r²SCAN gives CsInCl2 in Cmcm a harmonic average of the effective mass of holes over crystal directions of 0.636 m₀.
DFT-LDA predicts that Na6SbBi in P-6m2 (remark: doubtful; without LO-TO splitting) has a maximum zone-center phonon frequency (no LO-TO splitting) of 219 1/cm.
GGA-PBE predicts that B2 RuAl in Pm-3m has a volume per atom of 13.6 Å³ per atom. Experimentally, it has a volume of 13.39 Å³/atom (diffraction).
MACE-MPA-0 (machine-learned potential) gives monoclinic WHfO4 in Pc ((100) in-plane biaxial strain of -2.25%, no out-of-plane cell relaxation) an average in-plane stress (tensile positive) of -9.037 GPa.
PET-OMat-S (machine-learned potential) predicts that tetragonal CrHf3C2N2 in P4mm ((001) biaxial strain, ε = +0.5%) has a strain energy E_s of 0.939 meV/atom and an average in-plane stress (tensile positive) of 2.557 GPa.
rigid-ion Morse (force field) gives tetragonal TiZrBa2O6 in P4mm (6 GPa) (remark: doubtful) a ΔH relative to Pmm2 of -13.30 meV/atom.
optB88-vdW predicts that Sc2InN3 in C2/m (remark: doubtful: it includes the strain energy of another functional's geometry) has an energy per atom referenced to the Immm atomic arrangement of -4.049 meV/atom.
MACE-MPA-0 (machine-learned potential) gives tetragonal Au4Cr in I4/m (+0.5% axial strain in the [100] direction) a volume per atom of 17.6 Å³ per atom.